Cs2Cu4ClF11 in C2 | HSE | V/N 16.2 A^3/atom
Fe4Co3O2 in I4/mmm | GGA-PBE | V/N 10.8 A^3/atom
Ce2In5Bi in I4/mmm | r²SCAN | V/N 26.9 A^3/atom
Ca3C2O5(SO4)2 in P2 | r²SCAN | V/N 13.4 A^3/atom
TaMnB3 in Cmcm | r²SCAN | V/N 8.9 A^3/atom
K3CuO2 in Ibam | r2SCAN+rVV10 | V/N 19.3 A^3/atom
Ni4BeAs in P21/m | GGA-PBE | V/N 11.0 A^3/atom
La4Co4O11 in Pm | r²SCAN | V/N 11.9 A^3/atom
Sr2La3Ge3 in P6_3/mcm | r²SCAN | V/N 31.5 A^3/atom
Cs2Cr2Se3 in P21/m | GGA-PBE | V/N 35.6 A^3/atom
Ni2FeO2(BO3) in Pbam | r²SCAN | V/N 9.3 A^3/atom; vs measured: volume 9.38 Å³/atom (diffraction)
KCuHfS3 in Cmcm | r²SCAN | V/N 21.3 A^3/atom
HfSnCl6 in R-3 | r2SCAN+rVV10 | V/N 26.8 A^3/atom
low-temperature phase MnBi | r2SCAN+rVV10 | V/N 23.8 A^3/atom; vs measured: volume 24.50 Å³/atom (diffraction)
Sc3NiCuSi in Amm2, non-spin-polarized | r²SCAN | V/N 17.4 A^3/atom
FeF3 in R-3 | r2SCAN+U | V/N 14.1 A^3/atom; vs measured: FeF3 (R-3c): volume 12.98 Å³/atom (diffraction)
SrPt2 in Fd-3m | r²SCAN | V/N 19.9 A^3/atom
Heusler ScNi2Ga | GGA-PBE | V/N 13.8 A^3/atom; vs measured: volume 13.67 Å³/atom (diffraction)
InAlSi2O6 in P2_1 | r²SCAN | V/N 16.0 A^3/atom
Mn2InSbO6 in R3 | r2SCAN+U | V/N 11.9 A^3/atom
FeSi in Pm-3m | r²SCAN | V/N 10.1 A^3/atom
Li2Cr3NbO8 in P6_3mc | r2SCAN+U | V/N 10.1 A^3/atom
Sc3Mn2Ge3 in Cmcm | GGA-PBE | V/N 17.6 A^3/atom
Pd3AsSe5 in P31m | r²SCAN | V/N 20.0 A^3/atom
LiHgReO4 in F-43m | r²SCAN | V/N 22.0 A^3/atom
BaNi2O4 in P6_322 | r2SCAN+U | V/N 15.5 A^3/atom
CrSeCl in F-43m | GGA-PBE | V/N 22.7 A^3/atom
Sr2Bi3F13 in Cm | GGA-PBE | V/N 16.2 A^3/atom
RbF in Pm-3m | r²SCAN | V/N 19.2 A^3/atom; vs measured: RbF (Fm-3m): volume 22.43 Å³/atom (diffraction)
AcGeO2N in P21 | r²SCAN | V/N 16.1 A^3/atom
RuNbO4 in Cmmm | r²SCAN | V/N 11.2 A^3/atom
CaEu3Sb3Te in Pm-3m | r²SCAN | V/N 33.8 A^3/atom